DFT results

Within DFT (r2SCAN), KOsO₃ [R3̄m, No. 166] is found to have a volume of 13.7 Å³/atom.
Within DFT (r2SCAN), NaMg3InS5 [C2/m] is found to have a volume of 18.8 Å³/atom.
Within r2SCAN+U, UHfO₄ [R3̄m, No. 166] (remark: the magnetic order is undecided) is found to have a magnetic moment of 0.33 μB/atom.
Within DFT (r2SCAN), Ra₂FeWO₆ [I4/mmm, No. 139] is found to have a magnetic moment of 0.00 μB/atom.
cubic potassium metaaluminate was studied in DFT (r2SCAN), where its calculated band gap equals 3.72 eV.
Within hybrid DFT (HSE06), Ni₂Se₃S [P2₁, No. 4] is found to have a calculated band gap of 0.68 eV.
Cs₂CuAuBr₆ [I4/mmm, No. 139] was studied in HSEsol, where its magnetic moment equals 0.00 μB/atom.
Zr₅RuSb₂ [I4/mcm, No. 140] was studied in DFT (r2SCAN), where its volume equals 21.7 Å³/atom.
Within HSEsol, SrMg₂Bi₂ [P3̄m1, No. 164] is found to have a calculated least direct gap of 1.14 eV, a density of 5.90 g/cm³ and an energy above competing phases of -102 meV/atom.
Within DFT (r2SCAN), NaCu(CN)₂ [P3m1, No. 156] is found to have a magnetic moment of 0.00 μB/atom.
Rb₂BaMo₂O₈ [R3̄m, No. 166] was studied in r2SCAN+rVV10, where its density equals 4.54 g/cm³, its energy above competing phases equals -10 meV/atom and its cohesive energy equals 5.51 eV/atom.
Tl₄WO₅ [P2₁, No. 4] was studied in hybrid DFT (HSE06), where its calculated band gap equals 3.21 eV.
Within r2SCAN+rVV10, CdSnSCl2 [Cmcm] is found to have a magnetic moment of 0.00 μB/atom.
Within DD-r2SCANH with spin-orbit coupling, ZnBeSe2 [I-42d] is found to have a calculated band gap of 3.94 eV.
Within DFT (r2SCAN), TaV₂N₃ [P6̄m2, No. 187] is found to have a calculated band gap of 0.00 eV.
Within DFT (PBE), BaMn₃S₄ [P2/c, No. 13] is found to have a calculated band gap of 0.84 eV.
NaB₆ [Pm3̄m, No. 221] was studied in r2SCAN+rVV10, where its volume equals 10.2 Å³/atom.
ZnTiS2Cl2 [P-3m1] was studied in HSEsol, where its magnetic moment equals 0.00 μB/atom.
Within hybrid DFT (HSE06), BaMg2Ga2N4 [P4/m] is found to have a calculated least direct gap of 2.86 eV.
Within r2SCAN+rVV10, Be2As2O7 [Pm] is found to have a density of 3.67 g/cm³ and a cohesive energy of 4.81 eV/atom.
LaAl₂(BO₃)₃ [P321, No. 150] was studied in hybrid DFT (HSE06), where its calculated band gap equals 7.27 eV.
Within DFT (r2SCAN), TaNiB [Cmcm, No. 63] is found to have a density of 12.63 g/cm³, a cohesive energy of 6.91 eV/atom and a states at Fermi level of 0.33 per eV per atom.
Sc₂Ni₂Sn [P4/mbm, No. 127] was studied in DFT (PBE), where its density equals 6.30 g/cm³, its energy above competing phases equals -9 meV/atom, its cohesive energy equals 4.79 eV/atom and its states at Fermi level equals 0.74 per eV per atom.
Co₉In₂Ga₈ [I4/mmm, No. 139] was studied in DFT (r2SCAN), where its density equals 9.07 g/cm³, its energy above competing phases equals 49 meV/atom, its cohesive energy equals 3.80 eV/atom and its states at Fermi level equals 0.39 per eV per atom.
Fe₃O₄F [P1̄, No. 2] was studied in r2SCAN+U, where its calculated least direct gap equals 2.48 eV.
Sc₃Au₄C [Immm, No. 71] was studied in DFT (r2SCAN), where its volume equals 17.7 Å³/atom.
Mn₄O₅ [P2/c, No. 13] was studied in DFT (r2SCAN), where its magnetic moment equals 0.00 μB/atom.
orthorhombic perovskite NaOsO₃ was studied in DFT (PBE), where its bulk modulus equals 153 GPa. Measurements on NaOsO3 (Pnma) find a bulk modulus of 152 GPa (orthorhombic perovskite, synchrotron XRD compression to 41 GPa).
Within DFT (r2SCAN), BeSiP [R3̄m, No. 166] is found to have a formation energy of -0.18 eV/atom.
Within r2SCAN+U, AgFeOF₂ [Pmma, No. 51] is found to have a formation energy of -1.72 eV/atom.
LuMnFeO₄ [R3m, No. 160] was studied in r2SCAN+U+rVV10, where its formation energy equals -2.57 eV/atom.
Li₂CdGe [I4/mmm, No. 139] was studied in DFT (r2SCAN), where its magnetic moment equals 0.00 μB/atom.